Calculated properties

We ran HSE03 on GdPd2Si2 [I4/mmm, tetragonal] and found that its net magnetization is 1.42 μ_B/atom.
We ran DFT-PBEsol on EuGeLi2S4 [I-42m, tetragonal] (biaxially strained by -0.75% in the (100) plane) and found that its net magnetization is 0.88 μ_B/atom.
When BeFe2Si [Fm-3m, cubic] (cell parameters taken from CoFe2Si) is calculated with OFR2, the net magnetization is 0.32 μ_B/atom.
We ran DFT-PBEsol on CsMnO4Rb2 [I-42m, tetragonal] and found that its net magnetization is 0.25 μ_B/atom.
We ran DFT-r2SCAN on BaSrMnZn2As2O2 [I4mm] (+1% biaxial strain in the (001) plane, other dimensions held) and found that its net magnetization is 0.54 μ_B/atom.
When MnCr2GeS6 [R3] (R3 order with 100% unlike pairs) is calculated with DFT-PBEsol, the net magnetization is 0.70 μ_B/atom.
We ran HISS on Fe2Ni3Pd3 [Pmmm, orthorhombic] (biaxially strained by -1% in the (001) plane) and found that its net magnetization is 1.26 μ_B/atom.
When ordered MnAl1.5Ga1.5 [P2/m, monoclinic] is calculated with HISS, the net magnetization is 0.83 μ_B/atom.
We ran SCAN on Mg2MnO6W [P21/c, monoclinic] (magnetic ordering: ferromagnetic) and found that its net magnetization is 0.50 μ_B/atom.
We ran PBEsol+SOC on Hg2U [P6/mmm, hexagonal] and found that its net magnetization is 0.98 μ_B/atom.
When C20H16Br4FeS8Se8 [P-1, triclinic] (biaxially strained by -1.6% in the (010) plane) is calculated with HSE06+D3(BJ), the net magnetization is 0.09 μ_B/atom.
When Ag2MnTeO6 [R3] is calculated with DFT-r2SCAN, the net magnetization is 0.30 μ_B/atom.
When MnS2 [P-3m1] (+3.6% biaxial strain in the (0001) plane) is calculated with rev-vdW-DF2+SOC, the net magnetization is 0.96 μ_B/atom.
We ran optPBE-vdW on BaNdPt4 [F-43m, cubic] and found that its net magnetization is 0.59 μ_B/atom.
When Co4Cu3Ni5 [Pmm2, orthorhombic] (at a pressure of 15 GPa) is calculated with DFT-r2SCAN, the net magnetization is 0.86 μ_B/atom.
When CoCr2Ge [F-43m, cubic] is calculated with TASK, the net magnetization is 1.75 μ_B/atom.
When CrH6Na3 [C2/m, monoclinic] (biaxially strained by -1% in the (001) plane) is calculated with DFT-PBEsol, the net magnetization is 0.30 μ_B/atom.
We ran PBEsol+SOC on Fe7Pt2Co5 [P4/mmm] and found that its net magnetization is 2.01 μ_B/atom.
When ClPrTe [P4/nmm, tetragonal] is calculated with LC-ωPBE, the net magnetization is 0.67 μ_B/atom.
When C4CoHgN4Se4 [I-4, tetragonal] (biaxially strained by -0.8% in the (001) plane) is calculated with DFT (LDA), the net magnetization is 0.21 μ_B/atom.
When Co3Fe2Ga [P-3m1, trigonal] (biaxially strained by +3% in the (0001) plane) is calculated with DFT-PBEsol, the net magnetization is 1.62 μ_B/atom.
When O [P42/mnm, tetragonal] (at a pressure of 6 GPa) is calculated with DFT (LDA), the net magnetization is 0.93 μ_B/atom.
When AsLa4Te2Ti [P2/m, monoclinic] is calculated with DFT-HSE06, the net magnetization is 0.61 μ_B/atom.
When Cu3Au-type Pt3V is calculated with DFT (LDA) (remark: doubtful: the run may have ended in a false, metastable or unconverged electronic or spin state), the net magnetization is 0.00 μ_B/atom. Measurements on it find a saturation moment per atom of 0.025 μB (4.2 K, high-field magnetization to 150 kOe).
When FeLaO6Ru2 [R3, rhombohedral] (biaxially strained by +2.4% in the (0001) plane) is calculated with DFT-r2SCAN, the net magnetization is 0.70 μ_B/atom.
When Mo2O8V [P-3m1, trigonal] is calculated with DFT-r2SCAN, the net magnetization is 0.09 μ_B/atom.
We ran DFT-HSE06 on AgCrPd2 [P4/mmm, tetragonal] (at a pressure of 8 GPa) and found that its net magnetization is 0.95 μ_B/atom.
When NSc4Ti2 [I4/mmm, tetragonal] is calculated with TPSS, the net magnetization is 0.70 μ_B/atom.
When NiO6ReSr2 [I4/m, tetragonal] is calculated with LAK, the net magnetization is 0.30 μ_B/atom.
When ordered MnSi0.5Ge0.5 [P21, monoclinic] is calculated with DFT-HSE06, the net magnetization is 1.76 μ_B/atom. Experiment gives MnSi0.5Ge0.5 (alloy, B20 cubic chiral, P213) a saturation moment per atom of 0.5 μB (high-field magnetization).
We ran r²SCAN+SOC on Al3CeFe2 [P6/mmm, hexagonal] (remark: doubtful) and found that its net magnetization is 0.00 μ_B/atom.
When CoPt7 [Fm-3m] (+2% biaxial strain in the (001) plane, other dimensions held) is calculated with DFT-HSE06 (remark: doubtful), the net magnetization is 0.63 μ_B/atom.